crystal  symmetry  theory  remark  volume [Å^3/atom]  experimental value
YPd2Si  Pnma  PBEsol  -  17.1  -
KRhF6  R-3  r2SCAN  -  14.3  -
monoclinic InSSbTe2  Pm  PET-MAD-S 1.6+D3(BJ) (machine-learned potential)  -  28.6  -
alpha-O2Pb  Pbcn  TM  -  13.8  volume 13.49 Å³/atom (diffraction)
tetragonal Ga4LaTi2  I4/mmm  PET-OMAD-S (machine-learned potential)  -  17.9  -
orthorhombic Cd2MgS3  Immm  MACE-MPA-0 (machine-learned potential)  -  19.9  -
orthorhombic Ba3PtSr2  Immm  PBEsol  -  49.3  -
tetragonal AsScTe  P4/nmm  r2SCAN  -  22.4  -
orthorhombic AuCaIn  Pnma  r2SCAN+D4  -  23.6  volume 23.72 Å³/atom (diffraction)
rhombohedral GeP  R-3m  rVV10  -  22.6  GeP (C2/m): volume 20.75 Å³/atom (90 K, diffraction)
orthorhombic Hf2O8TiW  Cmm2  PBEsol  -  11.7  -
tetragonal Mg3SnZn2  P4/mmm  PBEsol  -  19.3  -
Ti7WO16  P1  SevenNet-0 (machine-learned potential)  -  10.1  -
hexagonal Mo3Ta4  P6/mmm  HSE06  -  17.3  -
monoclinic OSc3Zr  Cm  MACE-MPA-0 (machine-learned potential)  -  19.2  -
monoclinic Ag2AlCu3  P2/m  r2SCAN  -  13.9  -
orthorhombic AsMgSbSi  I212121  PBEsol+U  -  26.5  -
rhombohedral BiInTe2  R3m  r2SCAN  -  35.6  -
tetragonal NTi2V2  P4/mmm  PET-OMAD-S (machine-learned potential)  -  12.9  -
tetragonal Al4Co5NiTa2  I4/mmm  N12  -  12.1  -
monoclinic As2BRb3  C2/c  SevenNet-0 (machine-learned potential)  doubtful: it relaxed to a cell whose proportions differ from the given one's by over 8%  36.7  volume 34.62 Å³/atom (diffraction)
Ta3Ir2PdGaIn2  Amm2  PBEsol  -  16.4  -
BeCu2GeSe4  Amm2  PBEsol  -  20.0  -
monoclinic Au4BiNa2Rb6Sb3  Cm  PBEsol  -  34.0  -
VCr4Al  P4/mmm  SevenNet-l3i5 (machine-learned potential)  -  12.6  -
tetragonal Be2N2Sr  I4/mcm  HSE06  -  11.8  volume 11.93 Å³/atom (diffraction)
Fr5HF4  I4/m  r2SCAN+D4+SOC  -  29.5  -
trigonal ordered MgSe0.5Te0.5  P3m1  revTPSS  -  30.1  -
orthorhombic BaCa2F18Ti3  Immm  r2SCAN  -  19.1  -
monoclinic K2Na2O4Th  C2/m  PBEsol  -  18.4  -
trigonal Ca3GaZn2  P-3m1  MACE-MPA-0 (machine-learned potential)  -  24.9  -
monoclinic AuBa4PSSe  Pm  HSE06  -  35.8  -